DFT results

* monoclinic Sr2GeO4 in P2_1/m, No. 11, at 6 GPa: r²SCAN+D3(BJ)-ATM (remark: without LO-TO splitting) maximum zone-center phonon frequency (no LO-TO splitting) 785 cm-1
* InGa2AlAs4 in I-42m: rVV10 (remark: without LO-TO splitting) maximum zone-center phonon frequency (no LO-TO splitting) 342 cm-1
* trigonal Ni9CoMn2 in P-3m1, No. 164: GGA-PBEsol (remark: without LO-TO splitting) maximum zone-center phonon frequency (no LO-TO splitting) 299 cm-1
* tetragonal Al5CuY in P4/mmm, No. 123: MACE-MPA-0 (machine-learned potential) (remark: without LO-TO splitting) maximum zone-center phonon frequency (no LO-TO splitting) 318 cm-1
* Sn2PtS4Se2 in P3m1: rVV10 (remark: without LO-TO splitting) maximum zone-center phonon frequency (no LO-TO splitting) 315 cm-1
* wurtzite SiGe in P63mc, +2.4% shear strain between [11-20] and [0001]: r²SCAN (remark: without LO-TO splitting) maximum zone-center phonon frequency (no LO-TO splitting) 413 cm-1; vs experiment: Si0.5Ge0.5 (diamond-type random alloy, Fd-3m): highest zone-centre phonon 490 cm⁻¹ (film, 300 K, Raman scattering)
* ScIn6GaN8 in P3m1: r²SCAN (remark: without LO-TO splitting) maximum zone-center phonon frequency (no LO-TO splitting) 674 cm-1
* cubic ZnNiRhSc in F-43m, No. 216: HISS (remark: without LO-TO splitting) maximum zone-center phonon frequency (no LO-TO splitting) 261 cm-1
* Sc2CSb in P63/mmc: HISS (remark: without LO-TO splitting) maximum zone-center phonon frequency (no LO-TO splitting) 556 cm-1
* monoclinic ZnCu2SiSSe3 in Cm, No. 8, +1.6% biaxial strain in the (001) plane: HSE06 (remark: without LO-TO splitting) maximum zone-center phonon frequency (no LO-TO splitting) 465 cm-1
* Zn2Y2Cu2As3P in Cm: GAM (remark: without LO-TO splitting) maximum zone-center phonon frequency (no LO-TO splitting) 258 cm-1
* tetragonal AlCuBaSi2 in I-4m2, No. 119, +0.8% uniaxial strain along [001]: HSE06 (remark: without LO-TO splitting) maximum zone-center phonon frequency (no LO-TO splitting) 360 cm-1
* NaCl-type SrO, +1.2% shear strain between [001] and [110]: N12 (remark: without LO-TO splitting) maximum zone-center phonon frequency (no LO-TO splitting) 201 cm-1; vs experiment: unstrained SrO (Fm-3m): highest zone-centre phonon 227 cm⁻¹ (infrared dielectric response)
* rhombohedral PbPtF6 in R-3, No. 148, on the lattice of NiPbF6: r²SCAN (remark: without LO-TO splitting) maximum zone-center phonon frequency (no LO-TO splitting) 626 cm-1
* cubic Ag3SO4F in P-43m, No. 215, -3% uniaxial strain along [110]: r²SCAN (remark: without LO-TO splitting) maximum zone-center phonon frequency (no LO-TO splitting) 1066 cm-1
* orthorhombic Ti3CN2 in Immm, No. 71: GGA-PBEsol (remark: without LO-TO splitting) maximum zone-center phonon frequency (no LO-TO splitting) 662 cm-1
* cubic CdCu4Sc in F-43m, No. 216, -1.2% biaxial strain in the (110) plane: PET-MAD-S 1.6 (machine-learned potential) (remark: without LO-TO splitting) maximum zone-center phonon frequency (no LO-TO splitting) 320 cm-1
* rhombohedral CuNi2PdSc4 in R-3m, No. 166, +1% biaxial strain in the (10-10) plane: r²SCAN (remark: without LO-TO splitting) maximum zone-center phonon frequency (no LO-TO splitting) 259 cm-1
* cubic NbAu3Te4 in P-43m, No. 215, -2% biaxial strain in the (110) plane: r²SCAN (remark: without LO-TO splitting) maximum zone-center phonon frequency (no LO-TO splitting) 228 cm-1
* ottemannite (Sn2S3), +1.5% uniaxial strain along [010], other dimensions held: PBEsol0 (remark: without LO-TO splitting) maximum zone-center phonon frequency (no LO-TO splitting) 333 cm-1
* trigonal VZr5N6 in P-3m1, No. 164: GGA-PBEsol (remark: not the ground state; doubtful; without LO-TO splitting) maximum zone-center phonon frequency (no LO-TO splitting) 554 cm-1
* cubic perovskite MoBaO3, -3% uniaxial strain along [111]: GGA-PBEsol (remark: without LO-TO splitting) maximum zone-center phonon frequency (no LO-TO splitting) 583 cm-1
* PMCA SnZnCu2S4, -2.4% biaxial strain in the (001) plane: GGA-PBEsol (remark: without LO-TO splitting) maximum zone-center phonon frequency (no LO-TO splitting) 333 cm-1; vs experiment: unstrained SnZnCu2S4 (I-4): highest zone-centre phonon 352 cm⁻¹ (single crystal, polarised Raman scattering)
* MgZnS2 in R3m: r²SCAN (remark: without LO-TO splitting) maximum zone-center phonon frequency (no LO-TO splitting) 364 cm-1